When Ce2N2Cl5 in Cmmm (at 3 GPa) is calculated with r²SCAN, the lattice constant a is 8.246 Å, the length of lattice vector b is 13.47 Å, the unit cell dimension c is 3.986 Å, the density ρ is 3.642 g/cm3, the mean nearest-neighbour distance is 2.425 Å and the minimum first-shell distance around Ce is 1.993 Å.

We ran r²SCAN on Tl6WO12 in R-3 and found that its lattice constant a is 9.783 Å, its unit cell dimension c is 9.416 Å, its density ρ is 10.23 g/cm3, its mean nearest-neighbour distance is 2.056 Å, its minimum first-shell distance around O is 1.933 Å and its maximum first-shell bond length around oxygen is 2.414 Å.

We ran r²SCAN on Pd₂BaSb₂ in C2/m (at 3 GPa) (remark: doubtful: a label or description may not fit the structure that was computed) and found that its lattice constant a is 6.601 Å, its length of lattice vector b is 6.595 Å and its unit cell dimension c is 11.46 Å.

When C₂N₄O₄Te₃ in C2/c (+1% uniaxial strain along [100]) is calculated with HSE06+D3, the lattice constant a is 14.48 Å, the length of lattice vector b is 9.131 Å, the unit cell dimension c is 9.209 Å, the density ρ is 3.553 g/cm3, the mean nearest-neighbour distance is 1.506 Å and the minimum first-shell distance around N is 1.226 Å.

We ran r²SCAN on ordered Cd₀.₃₇₅Zn₀.₆₂₅S₀.₅Se₀.₅ in P3m1 and found that its lattice constant a is 4.014 Å, its unit cell dimension c is 26.65 Å, its density ρ is 4.948 g/cm3 and its mean nearest-neighbour distance is 2.433 Å.

We ran PBEsol on CrBaS₂ in P4/nmm (-3% biaxial strain in the (001) plane) and found that its lattice constant a is 4.398 Å, its unit cell dimension c is 9.030 Å, its density ρ is 4.820 g/cm3, its mean nearest-neighbour distance is 2.534 Å, its minimum first-shell distance around Cr is 2.344 Å and its maximum first-shell bond length around chromium is 2.354 Å.

When CdF2 in Pnma is calculated with HSE06, the lattice constant a is 5.851 Å, the length of lattice vector b is 3.630 Å, the unit cell dimension c is 7.042 Å, the density ρ is 6.679 g/cm3, the mean nearest-neighbour distance is 2.293 Å and the minimum first-shell distance around F is 2.292 Å. As measured, CdF2 (Fm-3m) has a density of 6.33 g/cm³ (298 K).

We ran HSE06 on In₃Cs in I4̄m2 (-0.5% uniaxial strain along [001]) and found that its lattice constant a is 7.167 Å, its unit cell dimension c is 16.86 Å, its density ρ is 5.491 g/cm3, its mean nearest-neighbour distance is 3.188 Å, its minimum first-shell distance around Cs is 4.005 Å and its maximum first-shell bond length around cesium is 4.654 Å. When unstrained In3Cs (I-4m2) is measured, a = 7.047, c = 16.803 Å (diffraction).

We ran HSE06 on PdSrF₆ in R3̄ and found that its lattice constant a is 5.548 Å, its unit cell dimension c is 15.03 Å, its density ρ is 3.830 g/cm3 and its mean nearest-neighbour distance is 1.969 Å.

We ran r²SCAN on HfNi₆Ge₄ in P6̄m2 and found that its lattice constant a is 6.745 Å, its unit cell dimension c is 3.618 Å, its density ρ is 9.566 g/cm3 and its mean nearest-neighbour distance is 2.364 Å.

When ordered NiGe₁.₅Si₀.₅ in Aem2 (at 1.5 GPa) is calculated with r²SCAN, the lattice constant a is 5.637 Å, the length of lattice vector b is 10.71 Å, the unit cell dimension c is 5.635 Å, the density ρ is 7.096 g/cm3, the mean nearest-neighbour distance is 2.428 Å and the minimum first-shell distance around Ge is 2.431 Å.

When Al₃Ga₄P₃Sb₄ in R3m (-0.8% biaxial strain in the (0001) plane) is calculated with r²SCAN, the lattice constant a is 4.114 Å, the unit cell dimension c is 71.48 Å, the density ρ is 4.468 g/cm3, the mean nearest-neighbour distance is 2.466 Å, the minimum first-shell distance around Sb is 2.575 Å and the maximum first-shell bond length around antimony is 2.674 Å.

We ran r²SCAN on Ti₂Al₂O₇ in C2/c and found that its lattice constant a is 6.713 Å, its length of lattice vector b is 7.957 Å, its unit cell dimension c is 10.26 Å, its density ρ is 3.349 g/cm3, its mean nearest-neighbour distance is 1.786 Å and its angle between the a and c axes of the conventional cell is 108.8 deg.

We ran PBEsol on Si₃C₂ in I4̄m2 and found that its lattice constant a is 2.881 Å, its unit cell dimension c is 27.84 Å, its density ρ is 3.111 g/cm3 and its mean nearest-neighbour distance is 1.901 Å.

When CoCr2Se4 in C2/m (-1.5% biaxial strain in the (001) plane) is calculated with PBEsol, the lattice constant a is 12.15 Å, the length of lattice vector b is 3.543 Å, the unit cell dimension c is 6.150 Å, the density ρ is 6.795 g/cm3, the mean nearest-neighbour distance is 2.418 Å and the minimum first-shell distance around Se is 2.403 Å.

When ordered Sn₀.₂₅Ge₀.₇₅S in Pmmm is calculated with PBEsol, the lattice constant a is 3.842 Å, the length of lattice vector b is 5.456 Å, the unit cell dimension c is 7.718 Å, the density ρ is 4.770 g/cm3 and the mean nearest-neighbour distance is 2.685 Å.